{"compound": "Cs2PbSn", "space_group": "C2/c", "system": "start: r²SCAN", "method": "G₀W₀@r2SCAN", "smallest vertical quasi-particle gap at the G₀W₀ level with an r²SCAN reference [eV]": 1.86, "smallest vertical gap minus band gap by single-shot GW on r2SCAN orbitals [eV]": 0.13}
{"compound": "YS2", "space_group": "P21/c, No. 14", "method": "G₀W₀@r2SCAN", "smallest vertical quasi-particle gap at the G₀W₀ level with an r²SCAN reference [eV]": 3.83, "smallest vertical gap minus band gap by single-shot GW on r2SCAN orbitals [eV]": 0.14}
{"compound": "Al3OF7", "space_group": "C2", "method": "G₀W₀@r2SCAN", "smallest vertical quasi-particle gap at the G₀W₀ level with an r²SCAN reference [eV]": 10.68, "smallest vertical gap minus band gap by single-shot GW on r2SCAN orbitals [eV]": 0.03}
{"compound": "AgInS2", "space_group": "Fd-3m, No. 227", "method": "G₀W₀@r2SCAN", "smallest vertical quasi-particle gap at the G₀W₀ level with an r²SCAN reference [eV]": 0.60, "smallest vertical gap minus band gap by single-shot GW on r2SCAN orbitals [eV]": 0.00, "observed": "AgInS2 (I-42d): band gap = 1.87 eV (300 K)"}
{"compound": "K3AsTeS3", "space_group": "Pnma, No. 62", "system": "start: r²SCAN", "method": "G₀W₀@r2SCAN", "smallest vertical quasi-particle gap at the G₀W₀ level with an r²SCAN reference [eV]": 3.75, "smallest vertical gap minus band gap by single-shot GW on r2SCAN orbitals [eV]": 0.00}
{"compound": "Rb4Ti2NH2OF15", "space_group": "P1", "system": "start: r²SCAN", "method": "G₀W₀@r2SCAN", "smallest vertical quasi-particle gap at the G₀W₀ level with an r²SCAN reference [eV]": 6.90}
{"compound": "TiGeNOF9", "space_group": "P213", "system": "start: r²SCAN", "method": "G₀W₀@r2SCAN", "smallest vertical quasi-particle gap at the G₀W₀ level with an r²SCAN reference [eV]": 7.76, "smallest vertical gap minus band gap by single-shot GW on r2SCAN orbitals [eV]": 0.02}
{"compound": "Al4B6O15", "space_group": "R3, No. 146", "method": "G₀W₀@r2SCAN", "smallest vertical quasi-particle gap at the G₀W₀ level with an r²SCAN reference [eV]": 9.58, "smallest vertical gap minus band gap by single-shot GW on r2SCAN orbitals [eV]": 0.23}
{"compound": "Cs3Au3Bi2", "space_group": "R-3m, No. 166", "system": "start: r²SCAN", "method": "G₀W₀@r2SCAN", "smallest vertical quasi-particle gap at the G₀W₀ level with an r²SCAN reference [eV]": 2.05, "smallest vertical gap minus band gap by single-shot GW on r2SCAN orbitals [eV]": 0.11}
{"compound": "LuTe2", "space_group": "C2/m, No. 12", "method": "G₀W₀@r2SCAN", "smallest vertical quasi-particle gap at the G₀W₀ level with an r²SCAN reference [eV]": 1.74, "smallest vertical gap minus band gap by single-shot GW on r2SCAN orbitals [eV]": 0.07}
{"compound": "beta-Li3PO4", "space_group": "Pmn21, No. 31", "method": "G₀W₀@r2SCAN", "smallest vertical quasi-particle gap at the G₀W₀ level with an r²SCAN reference [eV]": 10.03, "smallest vertical gap minus band gap by single-shot GW on r2SCAN orbitals [eV]": 0.13, "observed": "Li3PO4 (Pnma): optical gap = 8.37 eV (single crystal, 78 K, optical absorption edge at K = 100 cm-1)"}
{"compound": "Tm2S3", "space_group": "C2/m, No. 12", "method": "G₀W₀@r2SCAN", "remark": "4f levels left out", "smallest vertical quasi-particle gap at the G₀W₀ level with an r²SCAN reference [eV]": 3.58, "smallest vertical gap minus band gap by single-shot GW on r2SCAN orbitals [eV]": 0.32}
{"compound": "Rb6As2TeSe3S4", "space_group": "P21/m, No. 11", "method": "G₀W₀@r2SCAN", "smallest vertical quasi-particle gap at the G₀W₀ level with an r²SCAN reference [eV]": 3.56, "smallest vertical gap minus band gap by single-shot GW on r2SCAN orbitals [eV]": 0.03}
{"compound": "defect chalcopyrite CdGa2Te4", "space_group": "I-4", "system": "start: r²SCAN", "method": "G₀W₀@r2SCAN", "smallest vertical quasi-particle gap at the G₀W₀ level with an r²SCAN reference [eV]": 2.19, "smallest vertical gap minus band gap by single-shot GW on r2SCAN orbitals [eV]": 0.00}
{"compound": "suredaite (PbSnS3)", "system": "start: r²SCAN", "method": "G₀W₀@r2SCAN", "smallest vertical quasi-particle gap at the G₀W₀ level with an r²SCAN reference [eV]": 1.83, "smallest vertical gap minus band gap by single-shot GW on r2SCAN orbitals [eV]": 0.04, "observed": "band gap = 1.05 eV (orthorhombic)"}
{"compound": "Cs12TiPb5Sn3S4", "space_group": "P1, No. 1", "system": "start: r²SCAN", "method": "G₀W₀@r2SCAN", "smallest vertical quasi-particle gap at the G₀W₀ level with an r²SCAN reference [eV]": 1.97, "smallest vertical gap minus band gap by single-shot GW on r2SCAN orbitals [eV]": 0.23}